Calculated properties

Crystal  Space group  System  Theory  Remark  Result  expt.
Cr3 Mg1 Te8 V1  #160  -  PET-OMat-S (machine-learned potential)  -  volume per atom 27.4 Å3/atom  -
In1 N1  #136  -1.5% biaxial strain in the (001) plane  r²SCAN  -  elastic strain energy 4.218 meV atom⁻¹; ⟨σ∥⟩ (tension positive) -2.544 GPa  -
La1 O12 Sb2 Sn2 Y1  #157  -  HSE  -  computed energy gap 3.58 eV  -
Ba1 O3 Ta1  #221  -  SevenNet-0 (machine-learned potential)  -  volume per atom 14.2 Å3/atom  -
IrSb3Se3S5  Cm  -  SevenNet-0 (machine-learned potential)  doubtful: it includes the strain energy of another functional's geometry  enthalpy of formation -0.19 eV/atom  -
As1 Nb3 P3 Ta1  #8  -  DFT-LDA  doubtful: it includes the strain energy of another functional's geometry  enthalpy of formation -1.00 eV/atom  -
As1 Ba1 Cd1 Na1  #129  -  HSE  -  electronic density of states near the Fermi level (within about 0.2 eV) 0.437 states/eV per atom  -
MnNbZn6  P4/mmm  -  r²SCAN  -  volume per atom 14.3 Å3/atom  -
Cd6 S1 Se1 Te8 Zn4  #1  -1% biaxial strain in the (001) plane  Stillinger-Weber (force field)  -  elastic strain energy 1.549 meV atom⁻¹; ⟨σ∥⟩ (tension positive) -0.834 GPa  -
pyrochlore-type Sc₂Si₂O₇  -  +6.75% shear strain between [001] and [110]  r²SCAN  -  electron effective mass 2.23 m_e  -
Cu1 La1 Si1 Zn2  #44  -  r²SCAN  -  enthalpy of formation -0.48 eV/atom  -
B5PBi2Sb2  I-4m2  -  GGA-PBEsol  -  volume per atom 17.4 Å3/atom  -
Be1 Cu2 Te4 Ti1  #82  -  PET-MAD-S 1.6 (machine-learned potential)  without LO-TO splitting  highest Γ-point phonon frequency 387 1/cm  -
Ni1 Pd4  #166  spins alternating (11-20) planes  GGA-PBEsol  -  electronic density of states near the Fermi level (within about 0.4 eV) 1.761 states/eV per atom; largest local spin magnetic moment μ_spin 0.680 Bohr magnetons; energy with respect to the ferromagnetically initialized state 71.88 meV per Ni atom  -
Cu1 Ge1 La1  #187  +0.75% biaxial strain in the (0001) plane  vdW-DF3-opt1  without LO-TO splitting  highest Γ-point phonon frequency 215 1/cm  -
C₈H₃₂B₆CrO₂  #14  at 4.5 GPa  r²SCAN+rVV10  not the ground state  cell parameter a 8.471 Å; b lattice parameter 7.896 Å; unit-cell parameter c 11.76 Å; mean NN distance 1.174 Å; d_max from Cr to its first coordination shell 1.952 Å; volume strain εV -16.16 %  C8H32B6CrO2 (P21/c): a = 9.224, b = 8.725 Å (single crystal, 193 K, single-crystal X-ray diffraction, on the paper's own axes)
C12H12Br4CuN2  P-1  on the lattice of C12H12Cl4CuN2  PBEsol+DMFT  -  largest paramagnetic-state d-shell local moment at long times 0.051 Bohr magnetons; largest instantaneous d-shell magnetic moment 0.353 Bohr magnetons; mass enhancement factor 1.015  -
Ga1 Se4 V1  #2  -  GGA-PBEsol  -  crystal density 6.024 g/cm³; mean NN distance 2.428 Å; cell parameter a 8.239 Å; b lattice parameter 8.298 Å; unit-cell parameter c 8.923 Å  -
Al3 Co1 Ni2  #123  on the lattice of Pt2CoAl3  DFT-LDA  -  electronic density of states near the Fermi level (within about 0.2 eV) 0.486 states/eV per atom  -
C₂H₆Br₅SeTa  #36  -  HSE06+D3(BJ)  -  volume per atom 19.2 Å3/atom  -
Ga2 Ni1 Pt1 Zr8  #89  -  r²SCAN  -  enthalpy of formation -0.54 eV/atom  -
Zr4Mg  C2/m  -  SOGGA  -  enthalpy of formation 0.06 eV/atom  -
Nb1 O8 Sc2 V1  #119  -  GGA-PBEsol  -  enthalpy of formation -2.96 eV/atom  -
Mo1 Nb2 Re1 Se8  #156  -  r²SCAN  -  electronic density of states near the Fermi level (within about 0.4 eV) 0.508 states/eV per atom  -